Computed values

Within r2SCAN with hybrid band edges, amorphous Ta0.8Nb0.2O2.5 on GaN (remark: a learned potential made the glass; this method failed a lab check: barrier for electrons) is found to have an electron barrier of 1.157 eV.
cubic LaN(100) on top of cubic CaO(100) was studied in r2SCAN+rVV10, where its work of separation equals 0.58 J/m², its shortest distance across equals 2.78 Å and its interface dipole equals 0.62 eV.
Within r2SCAN with HSE06 band edges, Zr2Cu on GaN(0001) (remark: this method failed its lab check) is found to have an electron barrier of 1.24 eV and a hole barrier of 1.91 eV.
Within r2SCAN+rVV10, F-43m ZnSe(110) on Fd-3m Si(110) is found to have a work of separation of 1.99 J/m², a shortest distance across of 2.33 Å and an interface dipole of -0.32 eV.
Within r2SCAN+rVV10 with HSE06 band edges, Hf(0001) on LiCl(001) (rock salt structure) is found to have an electron barrier of 3.11 eV.
amorphous TiO2 on Ge was studied in dielectric-dependent PBE0 (remark: a learned potential made the glass; this method failed its lab check), where its calculated insulator gap equals 4.660 eV.
cubic CdTe(110) covered by tetragonal W2B(101) was studied in r2SCAN+rVV10 with HSE06 band edges (remark: this method failed a lab check: a barrier's change between two metals on one substrate), where its electron barrier equals 0.00 eV and its hole barrier equals 1.30 eV.
Within r2SCAN with HSE06 band edges, the Mo3Si/InAlP2(110) metal-semiconductor junction (remark: this method failed a lab check: a barrier's change between two contacts on one III–V crystal; this method failed a lab check: a barrier's change between two nitrides or other such compounds on Si or Ge) is found to have an electron barrier of 0.94 eV and a hole barrier of 1.29 eV.
hexagonal NbN(10-10) on top of tetragonal PbTiO3(100) was studied in r2SCAN+rVV10, where its shortest distance across equals 1.92 Å and its interface dipole equals 1.84 eV.
Within r2SCAN+rVV10, Ibam Ba2ZnBi2(010) on Fm-3m TbN(100) is found to have a work of separation of 0.62 J/m², a shortest distance across of 3.06 Å and an interface dipole of -0.09 eV.
the HgxZn1−xSe (x = 0.4375)–MgS1−xSex (x = 0.8125) heterointerface on a (110) InP substrate was studied in HSE06 with spin–orbit coupling, where its electron barrier from the first layer into the second equals 1.455 eV, its hole barrier from the first layer into the second equals 1.165 eV, its calculated first layer's gap equals 0.981 eV and its calculated second layer's gap equals 3.602 eV.
tetragonal Hf3Ge2(100) on top of tetragonal Ca4As2O(001) was studied in r2SCAN+rVV10, where its shortest distance across equals 2.67 Å and its interface dipole equals 1.10 eV.
the amorphous ZrO2/crystalline HfTaC2 interface was studied in r²SCAN (remark: a learned potential made the glass), where its work function of the parted electrode equals 3.157 eV and its unrelaxed work of separation equals 2.225 J/m².
Within r2SCAN with HSE06 band edges, the HfZn2/α-Ga2O3(0001) metal-semiconductor junction (remark: this method failed its lab check) is found to have an electron barrier of 0.17 eV and a hole barrier of 4.45 eV.
Within HSE, lanthanum gallate (Pnma, no. 62) is found to have a calculated band gap with spin-orbit coupling of 5.52 eV. As measured, it has a band gap of 4.4 eV.
a-SiO2/largely crystalline HfO2 with a dipole layer of mixed oxide, 75% Ga plus 25% Mo was studied in r²SCAN (remark: a learned potential made the glass), where its threshold shift equals 0.204 V, its added thickness equals 2.715 Å and its energy per cation from its crystalline oxide equals 0.231 eV.